{"formula": "Sc₃In₂Al₂N₇", "sg": "R-3m, no. 166", "xc": "LDA", "mean electron effective mass [electron masses]": 0.38}
{"formula": "anatase-type ZrO2", "sg": "I41/amd", "case": "at 12 GPa", "measured": "ZrO2 (P21/c) at ambient pressure: volume = 11.72 Å³/atom (diffraction)", "xc": "rigid-ion Morse (force field)", "remark": "doubtful: it relaxed to a cell whose proportions differ from the given one's by over 8%", "volume [Å³ per atom]": 13.4}
{"formula": "VAu5", "sg": "P2/m", "case": "+0.75% biaxial strain in the (001) plane", "xc": "r²SCAN", "density of states within about 0.4 eV of the Fermi level [states/eV per atom]": 0.467, "highest zone-centre vibration of the computed cell [cm⁻¹]": 187.6, "largest spin moment on one atom [μB]": 2.665, "energy relative to the unstrained cell [meV/atom]": 0.570, "mean in-plane stress, positive in tension [GPa]": 0.769}
{"formula": "WNi₂Pt₂", "sg": "C2/m, no. 12", "xc": "PET-OMat-S (machine-learned potential)", "shear modulus (Hill average) [GPa]": 93.66, "Young's modulus (Hill average) [GPa]": 249.1, "highest zone-centre vibration of the computed cell [cm⁻¹]": 214.1, "energy of mixing from WNi4 and WPt4 in the I4/m structure [meV/atom]": -31.36, "Poisson's ratio (Hill average)": 0.330, "longitudinal speed of sound in a polycrystal [km/s]": 4.691}
{"formula": "K₅CuO₂Te", "sg": "P4/mmm, no. 123", "xc": "PET-MAD-S 1.6 (machine-learned potential)", "lowest optical phonon at the zone centre (negative if imaginary) [cm⁻¹]": 67.38, "mean lattice thermal conductivity at 300 K [W/(m K)]": 1.440, "lattice thermal conductivity across the c axis at 300 K [W/(m K)]": 1.475, "lattice thermal conductivity along the c axis at 300 K [W/(m K)]": 1.372, "mean lattice thermal conductivity at 300 K with a single isotope of each element [W/(m K)]": 1.449}
{"formula": "AlSb", "sg": "P42/mnm", "case": "-1% uniaxial strain along [110]", "measured": "unstrained AlSb (F-43m): volume = 28.86 Å³/atom (diffraction)", "xc": "LDA", "volume [Å³ per atom]": 29.8}
{"formula": "LaPd₂Al", "sg": "R-3m, no. 166", "xc": "PBEsol", "lowest optical phonon at the zone centre (negative if imaginary) [cm⁻¹]": 92.76}
{"formula": "SnZnS₂", "sg": "R3m, no. 160", "case": "+1.5% biaxial strain in the (0001) plane", "xc": "r2SCAN+rVV10", "volume [Å³ per atom]": 24.8}